{"formula": "NbP", "sg": "I41md", "xc": "PBEsol", "shear modulus (Hill average) [GPa]": 115.0, "Young's modulus (Hill average) [GPa]": 290.1, "elastic constant C11 [GPa]": 347.2, "elastic constant C12 [GPa]": 166.7, "elastic constant C13 [GPa]": 134.3, "elastic constant C33 [GPa]": 279.1, "lab value": "C11 350 GPa (tetragonal non-centrosymmetric, single crystal, 77 K, ultrasound pulse-echo), C33 280 GPa (tetragonal, 1.8 K, ultrasound pulse-echo with density)"}
{"formula": "hexagonal ThPt₅", "sg": "P6/mmm", "xc": "PET-OMat-S (machine-learned potential)", "shear modulus (Hill average) [GPa]": 75.33, "Young's modulus (Hill average) [GPa]": 200.1, "elastic constant C11 [GPa]": 284.7, "elastic constant C12 [GPa]": 151.3, "elastic constant C13 [GPa]": 133.4, "elastic constant C33 [GPa]": 338.4}
{"formula": "tetragonal GeSi₇", "sg": "P-4m2", "xc": "SevenNet-0 (machine-learned potential)", "shear modulus (Hill average) [GPa]": 44.70, "Young's modulus (Hill average) [GPa]": 114.8, "elastic constant C11 [GPa]": 153.0, "elastic constant C12 [GPa]": 50.43, "elastic constant C13 [GPa]": 63.38, "elastic constant C33 [GPa]": 136.2}
{"formula": "monoclinic cadmium tetraphosphide", "sg": "P2₁/c", "xc": "PBEsol", "shear modulus (Hill average) [GPa]": 29.73, "Young's modulus (Hill average) [GPa]": 77.37, "Poisson's ratio (Hill average)": 0.301, "longitudinal speed of sound in a polycrystal [km/s]": 5.170, "transverse speed of sound in a polycrystal [km/s]": 2.757}
{"formula": "trigonal GeSi₃", "sg": "P3m1", "xc": "GFN1-xTB (tight binding)", "shear modulus (Hill average) [GPa]": 41.07, "Young's modulus (Hill average) [GPa]": 105.4, "elastic constant C11 [GPa]": 143.2, "elastic constant C12 [GPa]": 55.23, "elastic constant C13 [GPa]": 42.27, "elastic constant C33 [GPa]": 162.1}
{"formula": "sulvanite-type copper tantalum telluride", "xc": "PBEsol", "shear modulus (Hill average) [GPa]": 23.78, "Young's modulus (Hill average) [GPa]": 58.61, "elastic constant C11 [GPa]": 68.84, "elastic constant C12 [GPa]": 20.33, "elastic constant C44 [GPa]": 23.47}
{"formula": "tetragonal niobium monoarsenide", "sg": "I4₁md", "xc": "PBE", "shear modulus (Hill average) [GPa]": 88.72, "Young's modulus (Hill average) [GPa]": 225.1, "elastic constant C11 [GPa]": 268.1, "elastic constant C12 [GPa]": 139.4, "elastic constant C13 [GPa]": 110.5, "elastic constant C33 [GPa]": 218.2}
{"formula": "rhombohedral La₂FeAlO₆", "sg": "R-3", "xc": "PET-OMat-S (machine-learned potential)", "shear modulus (Hill average) [GPa]": 89.02, "Young's modulus (Hill average) [GPa]": 182.6}
{"formula": "rhombohedral Al₃Ga₂PAs₄", "sg": "R3m", "xc": "GFN1-xTB (tight binding)", "shear modulus (Hill average) [GPa]": 31.02, "Young's modulus (Hill average) [GPa]": 79.95, "elastic constant C11 [GPa]": 111.5, "elastic constant C12 [GPa]": 42.54, "elastic constant C13 [GPa]": 35.75, "elastic constant C33 [GPa]": 117.2}
{"formula": "orthorhombic Sn₂HfSiO₈", "sg": "Cmm2", "xc": "SevenNet-0 (machine-learned potential)", "shear modulus (Hill average) [GPa]": 102.2, "Young's modulus (Hill average) [GPa]": 262.4}
{"formula": "trigonal C₂Si", "sg": "P3m1", "xc": "PBEsol", "shear modulus (Hill average) [GPa]": 206.5, "Young's modulus (Hill average) [GPa]": 485.2, "elastic constant C11 [GPa]": 512.3, "elastic constant C12 [GPa]": 126.1, "elastic constant C13 [GPa]": 70.99}
{"formula": "Cu2Co2PAs", "sg": "P4mm", "xc": "PET-OMat-S (machine-learned potential)", "shear modulus (Hill average) [GPa]": 25.32, "Young's modulus (Hill average) [GPa]": 72.05, "elastic constant C11 [GPa]": 182.6, "elastic constant C12 [GPa]": 155.9, "elastic constant C13 [GPa]": 121.7, "elastic constant C33 [GPa]": 241.7}
{"formula": "Mn2Co4TlGa", "sg": "R-3m", "xc": "PET-OMat-S (machine-learned potential)", "shear modulus (Hill average) [GPa]": 70.02, "Young's modulus (Hill average) [GPa]": 179.7, "elastic constant C11 [GPa]": 260.0, "elastic constant C12 [GPa]": 87.69, "elastic constant C13 [GPa]": 76.14, "elastic constant C33 [GPa]": 243.7}
{"formula": "tetragonal ZrNb₅CN₅", "sg": "P4mm", "xc": "MACE-MPA-0 (machine-learned potential)", "shear modulus (Hill average) [GPa]": 87.76, "Young's modulus (Hill average) [GPa]": 239.3, "elastic constant C11 [GPa]": 456.6, "elastic constant C12 [GPa]": 313.3, "elastic constant C13 [GPa]": 175.6, "elastic constant C33 [GPa]": 417.4}
{"formula": "PbFCl-type lanthanum oxide chloride", "xc": "PBEsol+SOC", "shear modulus (Hill average) [GPa]": 38.13, "Young's modulus (Hill average) [GPa]": 98.63, "elastic constant C11 [GPa]": 144.7, "elastic constant C12 [GPa]": 51.67, "elastic constant C13 [GPa]": 57.69, "elastic constant C33 [GPa]": 100.9}
{"formula": "monoclinic Cd₅Zn₅S₂Te₈", "sg": "Cm", "xc": "MACE-MPA-0 (machine-learned potential)", "shear modulus (Hill average) [GPa]": 15.58, "Young's modulus (Hill average) [GPa]": 41.48, "Poisson's ratio (Hill average)": 0.331, "longitudinal speed of sound in a polycrystal [km/s]": 3.426, "transverse speed of sound in a polycrystal [km/s]": 1.721, "elastic Debye temperature [K]": 182.6}
{"formula": "monoclinic FeCoSn₂", "sg": "P2₁", "xc": "SevenNet-l3i5 (machine-learned potential)", "shear modulus (Hill average) [GPa]": 34.85, "Young's modulus (Hill average) [GPa]": 96.76, "Poisson's ratio (Hill average)": 0.388, "longitudinal speed of sound in a polycrystal [km/s]": 4.604, "transverse speed of sound in a polycrystal [km/s]": 1.967, "elastic Debye temperature [K]": 261.4}
{"formula": "orthorhombic SiGe", "sg": "Imm2", "xc": "Tersoff (force field)", "shear modulus (Hill average) [GPa]": 56.10, "Young's modulus (Hill average) [GPa]": 138.3}
{"formula": "rhombohedral zinc germanium dinitride", "sg": "R3m", "xc": "PBEsol", "shear modulus (Hill average) [GPa]": 77.27, "Young's modulus (Hill average) [GPa]": 200.7, "elastic constant C11 [GPa]": 289.0, "elastic constant C12 [GPa]": 124.9, "elastic constant C13 [GPa]": 86.67, "elastic constant C33 [GPa]": 319.5}
{"formula": "tetragonal MnFeCo₂", "sg": "P4/mmm", "xc": "MEAM (force field)", "shear modulus (Hill average) [GPa]": 56.67, "Young's modulus (Hill average) [GPa]": 154.9, "elastic constant C11 [GPa]": 211.8, "elastic constant C12 [GPa]": 192.3, "elastic constant C13 [GPa]": 174.9, "elastic constant C33 [GPa]": 240.9}
{"formula": "Pt4AgLiIn2", "sg": "P4/mmm", "xc": "PET-OMat-S (machine-learned potential)", "shear modulus (Hill average) [GPa]": 50.70, "Young's modulus (Hill average) [GPa]": 135.5, "elastic constant C11 [GPa]": 185.5, "elastic constant C12 [GPa]": 109.4, "elastic constant C13 [GPa]": 116.1, "elastic constant C33 [GPa]": 187.1}
{"formula": "Na2AgBi3S6", "sg": "C2/m", "xc": "PET-MAD-S 1.6 (machine-learned potential)", "remark": "doubtful: the cell is unstable against strain in DFT", "shear modulus (Hill average) [GPa]": 17.13, "Young's modulus (Hill average) [GPa]": 45.96, "Poisson's ratio (Hill average)": 0.342, "longitudinal speed of sound in a polycrystal [km/s]": 3.518, "transverse speed of sound in a polycrystal [km/s]": 1.725, "elastic Debye temperature [K]": 201.7}
{"formula": "InGaAl2O6", "sg": "R3", "xc": "MACE-MPA-0+D3(BJ) (machine-learned potential)", "shear modulus (Hill average) [GPa]": 100.9, "Young's modulus (Hill average) [GPa]": 260.3, "elastic constant C11 [GPa]": 373.6, "elastic constant C12 [GPa]": 163.7, "elastic constant C13 [GPa]": 118.4, "elastic constant C33 [GPa]": 325.1}
{"formula": "monoclinic CaCdI₄", "sg": "P2/m", "xc": "PBE+D3(BJ)", "shear modulus (Hill average) [GPa]": 8.00, "Young's modulus (Hill average) [GPa]": 20.44, "Poisson's ratio (Hill average)": 0.278}